Task: estimate the r²SCAN result for tetragonal CaNH in P4/nmm, no. 129.
Answer: atomic volume 13 Å^3/atom

Task: estimate the r²SCAN result for tetragonal CaCu2S2 in P42/m, no. 84.
Answer: atomic volume 20 Å^3/atom

Q: What does r2SCAN+U give for rhombohedral La2MgNiO6 in R-3, no. 148?
A: The atomic volume is 11 Å^3/atom.

Task: estimate the r²SCAN result for orthorhombic ZrSn2O6 in Pnnm, no. 58.
Answer: atomic volume 12 Å^3/atom

Q: What does r²SCAN give for Na3LiMo2O8 in P4332?
A: The atomic volume is 13 Å^3/atom.

Task: estimate the r²SCAN result for trigonal RbGaMo2O8 in P-3m1, no. 164.
Answer: atomic volume 17 Å^3/atom

Q: What does r²SCAN give for rhombohedral V3W3Si2 in R32, no. 155?
A: The atomic volume is 14 Å^3/atom.

Task: estimate the r²SCAN result for tetragonal YFe2B2 in I4/mmm, no. 139 (spin polarization neglected).
Answer: atomic volume 12 Å^3/atom

Q: What does r²SCAN give for spinel Y2ZnS4?
A: The atomic volume is 24 Å^3/atom.

Q: What does r2SCAN+rVV10 give for monoclinic Rb4CuCl5 in C2/m, no. 12?
A: The atomic volume is 34 Å^3/atom.

Q: What does r²SCAN give for hexagonal SrYSi4N7 in P63mc, no. 186?
A: The atomic volume is 12 Å^3/atom.
In experiments on SrYSi4N7 (P63mc), the volume is 11.57 Å³/atom (diffraction).

Task: estimate the r²SCAN result for monoclinic LiCuO2 in C2/m, no. 12.
Answer: atomic volume 9 Å^3/atom

Task: estimate the rev-vdW-DF2 result for orthorhombic AlTeI in Pmmn, no. 59.
Answer: atomic volume 36 Å^3/atom

Task: estimate the r2SCAN+rVV10 result for tetragonal TiSiSe in P4/nmm, no. 129.
Answer: atomic volume 16 Å^3/atom

Q: What does r2SCAN+rVV10 give for Rb6Sr3P4S16 in P-4 (no spin)?
A: The atomic volume is 27 Å^3/atom.

Q: What does LDA give for V2Mo5S13 in R3?
A: The atomic volume is 16 Å^3/atom.

Task: estimate the r²SCAN result for orthorhombic GaOCl in Pca21, no. 29.
Answer: atomic volume 21 Å^3/atom

Q: What does r2SCAN+rVV10 give for orthorhombic KLuCdTe3 in Cmcm, no. 63?
A: The atomic volume is 33 Å^3/atom.

Q: What does r2SCAN+rVV10 give for cubic Zr2RePd in Fm-3m, no. 225?
A: The atomic volume is 18 Å^3/atom.

Task: estimate the r²SCAN result for hexagonal CaLaSi in P63/mmc, no. 194.
Answer: atomic volume 27 Å^3/atom

Q: What does GGA-PBE give for orthorhombic BaCa2Au3 in Cmcm, no. 63?
A: The atomic volume is 29 Å^3/atom.

Q: What does r²SCAN give for cubic Y3S7 in Im-3m, no. 229?
A: The atomic volume is 21 Å^3/atom.

Q: What does r²SCAN give for Bi2ThO5 in R-3m?
A: The atomic volume is 15 Å^3/atom.

Q: What does r²SCAN give for orthorhombic NbGa2 in Pnma, no. 62?
A: The atomic volume is 16 Å^3/atom.

Task: estimate the r²SCAN result for ZrTa3C4 in R-3m.
Answer: atomic volume 12 Å^3/atom

Q: What does r²SCAN give for monoclinic HgMoO4 in C2/c, no. 15?
A: The atomic volume is 14 Å^3/atom.
In the lab, HgMoO4 (C2/c) shows a volume of 13.58 Å³/atom (diffraction).

Q: What does r²SCAN give for cubic perovskite SrTaO3?
A: The atomic volume is 13 Å^3/atom.

Q: What does r²SCAN give for V4GaGe2Si in I4/mcm?
A: The atomic volume is 14 Å^3/atom.

Q: What does r²SCAN give for trigonal CoNiGa2Ge in P3m1, no. 156?
A: The atomic volume is 13 Å^3/atom.

Task: estimate the r2SCAN+rVV10 result for hexagonal TlZnCl3 in P63/mmc, no. 194.
Answer: atomic volume 24 Å^3/atom

Q: What does r²SCAN give for trigonal SrBr2 in P-3m1, no. 164?
A: The atomic volume is 39 Å^3/atom.
As measured, SrBr2 (P4/n) has a volume of 32.08 Å³/atom (diffraction).

Task: estimate the r2SCAN+rVV10 result for tetragonal UO2(O2) in I4/mmm, no. 139.
Answer: atomic volume 14 Å^3/atom